1. defect chalcopyrite cadmium thiogallate, +3% uniaxial strain along [100], other dimensions held: HSE06@PBE calculated minimum vertical band gap 3.051 eV; vs expt.: unstrained CdGa2S4 (I-4): smallest direct gap 3.44 eV (direct, optical absorption)
2. β-Si3N4 (P63/m), +2.25% uniaxial strain along [0001]: HSE06@PBE calculated minimum vertical band gap 5.601 eV; vs expt.: unstrained Si3N4 (c (cubic), Fd-3m): band gap 4.8 eV
3. trigonal GeSi$_{7}$C$_{8}$ (P3m1), +0.75% shear strain between [1-100] and [0001]: DFT (PBE) calculated minimum vertical band gap 3.317 eV
4. YSc2InN4 (P2/m), +1% uniaxial strain along [001]: hybrid DFT (HSE06) calculated minimum vertical band gap 1.879 eV
5. alpha-LiFeO2-type lithium indium oxide: DFT (PBE) calculated minimum vertical band gap 2.435 eV
6. Ti2ZrO6 (Immm): DFT (PBE) calculated minimum vertical band gap 1.501 eV
7. monoclinic gallium niobate (GaNbO$_{4}$) (P2$_{1}$/c): DFT (PBEsol) calculated minimum vertical band gap 2.333 eV
8. orthorhombic Al$_{4}$P$_{2}$AsSb (Pmm2), -1.5% uniaxial strain along [001]: DFT (r2SCAN) calculated minimum vertical band gap 1.023 eV
9. monoclinic Al$_{8}$Te$_{2}$Se$_{3}$S$_{3}$ (Cm): mBJ calculated minimum vertical band gap 1.904 eV
10. cubic SrZrO3 (Pm-3m): vdW-DF-C09 calculated minimum vertical band gap 3.541 eV
11. theta-alumina (C2/m), -4.5% biaxial strain in the (001) plane, other dimensions held: HSE06@PBE calculated minimum vertical band gap 7.684 eV; vs expt.: unstrained Al2O3 (α, R-3c): band gap 8.8 eV (direct)
12. trigonal SrMg$_{2}$As$_{2}$ (P$\bar{3}$m1): HSE06@PBE calculated minimum vertical band gap 2.192 eV
13. trigonal WMoSSe$_{3}$ (P3m1): B3LYP calculated minimum vertical band gap 1.883 eV
14. Ba4HfZr3O12 (Im-3m): r2SCAN+rVV10 calculated minimum vertical band gap 3.907 eV
15. rhombohedral Al$_{2}$PAs (R3m), +2.4% biaxial strain in the (0001) plane: r2SCAN+D3(BJ) calculated minimum vertical band gap 2.257 eV
16. InAlN2 (Cm): DFT (PBE) calculated minimum vertical band gap 1.244 eV; vs expt.: Al0.5In0.5N (alloy, wurtzite, P63mc): optical gap 2.56 eV (film, sputtered on sapphire, degenerate n-type 10^20-10^21 cm-3, Burstein-Moss shifted)
17. monoclinic Sc$_{5}$AlIn$_{2}$N$_{8}$ (P2): hybrid DFT (HSE06) calculated minimum vertical band gap 2.527 eV
18. tetragonal perovskite barium titanate: WC calculated minimum vertical band gap 2.142 eV; vs expt.: smallest direct gap 3.13 eV (tetragonal, single crystal, 298 K, from k^2 extrapolation, optical absorption edge)
19. monoclinic Ti$_{3}$SiO$_{8}$ (C2/m): DFT (PBE) calculated minimum vertical band gap 1.534 eV
20. trigonal GeSi$_{3}$ (P3m1): DFT (LDA) calculated minimum vertical band gap 0.586 eV
21. CsCl-type rubidium chloride, +1.2% biaxial strain in the (110) plane: DFT (PBEsol) calculated minimum vertical band gap 4.940 eV; vs expt.: unstrained RbCl (rocksalt, Fm-3m): band gap 8.2 eV (80 K, direct, Γ15(3/2)-Γ1 interband threshold, optical absorption)
22. 2H-silver gallium oxide, -2.4% biaxial strain in the (0001) plane: DFT (PBE) calculated minimum vertical band gap 1.609 eV; vs expt.: unstrained AgGaO2 (β, cristobalite structure, Pna21): band gap 2.18 eV
23. AlBN2 (P-6m2): PBEsol+D3(BJ) calculated minimum vertical band gap 2.236 eV
24. orthorhombic HgGeSe$_{2}$ (Pmn2$_{1}$): GW (G0W0@PBE) calculated minimum vertical band gap 0.857 eV
25. GaAlN2 (P4/mmm): GW (G0W0@PBE) calculated minimum vertical band gap 3.153 eV
26. Cd8S5Se3 (Pm), +0.5% uniaxial strain along [001]: HSE06@PBE calculated minimum vertical band gap 1.761 eV
27. trigonal InNO$_{4}$ (P3$_{2}$21), -2% uniaxial strain along [11-20]: HSE06@PBE calculated minimum vertical band gap 3.802 eV
28. rhombohedral Sb$_{2}$Se$_{2}$Te (R$\bar{3}$m), +2% biaxial strain in the (0001) plane: hybrid DFT (HSE06) calculated minimum vertical band gap 0.376 eV
29. cubic Ag$_{6}$AsPO$_{8}$ (P23): DFT (r2SCAN) calculated minimum vertical band gap 0.384 eV
30. M'-yttrium tantalate (P2/c), -2.25% biaxial strain in the (001) plane: HSE06@PBE calculated minimum vertical band gap 6.386 eV; vs expt.: unstrained YTaO4 (C2/c): optical gap 5.0 eV (single crystal, absorption edge from Tauc plots of polarized transmittance)
31. rhombohedral CdZnSe$_{2}$ (R3m): HSE06@PBE calculated minimum vertical band gap 1.604 eV; vs expt.: CdZnSe2 (alloy, F-43m): band gap 2.1 eV (experimental value quoted from Adachi's 2009 compilation)
32. rhombohedral calcium cyanamide (CaCN$_{2}$) (R$\bar{3}$m): optB88-vdW calculated minimum vertical band gap 4.313 eV